{"formula": "Cs2AgSbCl6 double perovskite", "sg": "Fm-3m", "xc": "r²SCAN", "electron effective mass m* [mₑ]": 0.36}
{"formula": "Ag1 O2 Y1", "sg": "P6₃/mmc", "xc": "PET-OMat-S (machine-learned potential)", "atomic volume [Å³ per atom]": 17}
{"formula": "ordered Ge₀.₂Si₀.₈", "sg": "R3̄m", "xc": "LDA", "atomic volume [Å³ per atom]": 20}
{"formula": "vanadium(III) oxyfluoride", "sg": "P2₁/c", "case": "-0.5% [001] uniaxial strain", "xc": "PBEsol", "net magnetic moment μ [μ_B/atom]": 0.7}
{"formula": "2H-SnS2", "sg": "P-3m1", "case": "+3% shear strain between [11-20] and [1-100]", "xc": "r²SCAN+D3(BJ)", "energy relative to the unstrained structure [meV/atom]": 3.231, "shear stress τ [GPa]": 1.509}
{"formula": "CoCuAl2", "sg": "P4/mmm", "case": "at 8 GPa", "xc": "EAM (force field)", "lowest optical phonon frequency at Γ (imaginary shown as negative) [1/cm]": 170.1}
{"formula": "Ge1 Li2 Pb1 S4", "sg": "I4̄", "case": "-2% (001) biaxial strain", "xc": "PBEsol", "electron effective mass m* [mₑ]": 0.85}
{"formula": "Ag1 Er1 O1 S1", "sg": "I4̄m2", "xc": "PBE", "maximum atom-resolved spin moment [μ_B]": 2.772}
{"formula": "Cd1 H2 O2", "case": "freestanding sheet, both in-plane lattice constants changed by +2%", "xc": "r²SCAN", "computed band-gap energy [eV]": 2.9}
{"formula": "alpha-Sr3P2O8", "sg": "R-3m", "case": "+1% uniaxial strain along [11-20]", "xc": "PBEsol", "m_h* (harmonic average over directions) [mₑ]": 1.977, "energy relative to the unstrained structure [meV/atom]": 0.414, "tension-positive uniaxial stress [GPa]": 1.097}
{"formula": "Li5 Mg1 P1", "sg": "P4/mmm", "xc": "PBEsol", "formation energy per atom [eV atom⁻¹]": -0.3}
{"formula": "rock-salt cadmium oxide", "xc": "CHGNet 0.3.0 (machine-learned potential)", "atomic volume [Å³ per atom]": 14, "lab value": "volume 12.94 Å³/atom (diffraction)"}
{"formula": "molybdenum sulfide selenide", "sg": "C2/m", "case": "+1% (100) biaxial strain", "xc": "GFN1-xTB (tight binding)", "remark": "doubtful: it relaxed to a cell whose proportions differ from the given one's by over 8%", "m_h* (harmonic average over directions) [mₑ]": 1.337, "energy relative to the unstrained structure [meV/atom]": 1.993, "average in-plane stress (tensile positive) [GPa]": 1.643}
{"formula": "LiInO2", "sg": "I41/amd", "case": "+2.4% biaxial strain in the (001) plane, other dimensions held", "xc": "HSE06@PBE", "computed band-gap energy [eV]": 3.0, "lab value": "unstrained LiInO2 (tetragonal, I41/amd): band gap 4.0 eV (powder, UV-vis diffuse reflectance)"}
{"formula": "V1 W1 Zr1", "sg": "Imma", "xc": "revPBE", "density of states N(E) averaged over approximately E_F ± 0.2 eV [states/eV per atom]": 1.205}
{"formula": "Li1 Na1 Nb1 O6 Ta1", "sg": "R3", "xc": "LDA", "lattice parameter a [angstrom]": 5.271, "lattice constant c [angstrom]": 13.66, "crystal density [g/cm³]": 6.058, "⟨d_NN⟩ [angstrom]": 1.961}
{"formula": "orthorhombic CaCl2", "sg": "Pnnm", "case": "+1.2% biaxial strain in the (010) plane", "xc": "PBE", "remark": "doubtful: the cell may not be fully relaxed", "computed smallest direct gap [eV]": 5.365, "lab value": "unstrained CaCl2 (Pnnm): band gap 10.5 eV (single crystal, XPS and quantum yield)"}
{"formula": "ordered In₀.₅Al₀.₅Sb", "sg": "P4̄m2", "xc": "PET-MAD-S 1.6+D3(BJ) (machine-learned potential)", "formation energy per atom [eV atom⁻¹]": -0.2}
{"formula": "ordered Ge₀.₇₅Si₀.₂₅", "sg": "P6̄m2", "case": "-1% [0001] uniaxial strain", "xc": "Tersoff (force field)", "atomic volume [Å³ per atom]": 22}
{"formula": "BC8 germanium", "case": "under 3 GPa", "xc": "revPBE", "density of states N(E) averaged over approximately E_F ± 0.2 eV [states/eV per atom]": 0.178}
{"formula": "boron arsenide", "case": "freestanding sheet", "xc": "r²SCAN", "CBM depth below vacuum [eV]": 4.1}
{"formula": "Al1 Bi2 In3 Sb2", "sg": "Fmm2", "case": "-2% [010] uniaxial strain", "xc": "MACE-MPA-0 (machine-learned potential)", "remark": "doubtful: it relaxed to a cell whose proportions differ from the given one's by over 8%", "atomic volume [Å³ per atom]": 32}
{"formula": "Al1 B1 P2", "sg": "P6̄m2", "xc": "PBE+D3(BJ)", "crystal density [g/cm³]": 2.081, "⟨d_NN⟩ [angstrom]": 2.096, "lattice parameter a [angstrom]": 3.631, "lattice constant c [angstrom]": 6.969, "⟨d⟩ from the P site to its 3 NNs [angstrom]": 2.096}
{"formula": "C1 Hf2 N2 V1", "sg": "P3m1", "case": "lattice fixed to that of Hf₂ZrCN₂", "xc": "PBE", "⟨d_NN⟩ [angstrom]": 2.221, "⟨d⟩ from the V site to its 6 NNs [angstrom]": 2.293}